Computed values

jervisite (NaO₆ScSi₂) / r2SCAN shifted to the HSE06 gap / long-wavelength limit of the optical refractive index n_∞: 1.67 / electronic contribution to the dielectric constant: 2.78 / refractive index n (λ = 589 nm): 1.68 / static electronic birefringence: 0.024 / 589 nm birefringence: 0.026 / Abbe value: 64; vs observed: refractive index 1.683 (at 589 nm, least principal value, optical measurement)
ZnSiO3 in Ibam / r2SCAN shifted to the HSE06 gap / long-wavelength limit of the optical refractive index n_∞: 1.63 / electronic contribution to the dielectric constant: 2.65 / refractive index n (λ = 589 nm): 1.64 / static electronic birefringence: 0.061 / 589 nm birefringence: 0.063 / Abbe value: 66; vs observed: ZnSiO3 (amorphous): refractive index 1.65 (at 589 nm)
RbGdCdS3 in Cmcm / r2SCAN+rVV10 shifted to the HSE06 gap / long-wavelength limit of the optical refractive index n_∞: 2.19 / electronic contribution to the dielectric constant: 4.81 / refractive index n (λ = 589 nm): 2.29 / static electronic birefringence: 0.111 / 589 nm birefringence: 0.132 / Abbe value: 16
B₆Ba₇O₁₈Ti in R-3 / r2SCAN shifted to the HSE06 gap / long-wavelength limit of the optical refractive index n_∞: 1.78 / electronic contribution to the dielectric constant: 3.16 / refractive index n (λ = 589 nm): 1.81 / static electronic birefringence: 0.015 / 589 nm birefringence: 0.019 / Abbe value: 38
AgAs₂O₇Pd in C2 / r2SCAN shifted to the HSE06 gap / long-wavelength limit of the optical refractive index n_∞: 2.53 / electronic contribution to the dielectric constant: 6.39 / refractive index n (λ = 589 nm): 2.81 / static electronic birefringence: 0.339 / 589 nm birefringence: 0.561 / E_onset (direct absorption, α = 1/μm): 1.47 eV
AgCl₄FeNa in I2₁2₁2₁ / r2SCAN+U shifted to the HSE06 gap / long-wavelength limit of the optical refractive index n_∞: 1.78 / electronic contribution to the dielectric constant: 3.17 / refractive index n (λ = 589 nm): 1.82 / static electronic birefringence: 0.022 / 589 nm birefringence: 0.029 / Abbe value: 28
Na₂NpO₆Y in P2₁/c / r2SCAN shifted to the HSE06 gap + SOC / long-wavelength limit of the optical refractive index n_∞: 2.02 / electronic contribution to the dielectric constant: 4.10 / refractive index n (λ = 589 nm): 2.10 / static electronic birefringence: 0.004 / 589 nm birefringence: 0.003 / Abbe value: 15
C₁₄H₁₄N₄O₃S in P2₁ / r2SCAN+rVV10 shifted to the HSE06 gap / long-wavelength limit of the optical refractive index n_∞: 1.79 / electronic contribution to the dielectric constant: 3.22 / refractive index n (λ = 589 nm): 1.84 / static electronic birefringence: 0.335 / 589 nm birefringence: 0.374 / Abbe value: 22
Ag₂FeSe₄Sn in Pmn2₁ / r2SCAN+rVV10 shifted to the HSE06 gap / long-wavelength limit of the optical refractive index n_∞: 3.04 / electronic contribution to the dielectric constant: 9.24 / refractive index n (λ = 589 nm): 3.02 / static electronic birefringence: 0.148 / 589 nm birefringence: 0.628 / E_onset (direct absorption, α = 1/μm): 1.02 eV
FHK₂ in R-3m / r2SCAN shifted to the HSE06 gap / long-wavelength limit of the optical refractive index n_∞: 1.49 / electronic contribution to the dielectric constant: 2.22 / refractive index n (λ = 589 nm): 1.51 / static electronic birefringence: 0.002 / 589 nm birefringence: 0.003 / Abbe value: 33
ordered Cs₀.₅K₀.₅PbAs in P3m1 / r2SCAN+rVV10 shifted to the HSE06 gap / long-wavelength limit of the optical refractive index n_∞: 3.28 / electronic contribution to the dielectric constant: 10.8 / refractive index n (λ = 589 nm): 3.77 / static electronic birefringence: 0.437 / 589 nm birefringence: 1.073 / E_onset (direct absorption, α = 1/μm): 0.88 eV
CaMoO₅Si in C2/c / r2SCAN+U shifted to the HSE06 gap / long-wavelength limit of the optical refractive index n_∞: 2.21 / electronic contribution to the dielectric constant: 4.87 / refractive index n (λ = 589 nm): 1.57 / static electronic birefringence: 0.784 / 589 nm birefringence: 0.871 / E_onset (direct absorption, α = 1/μm): 1.53 eV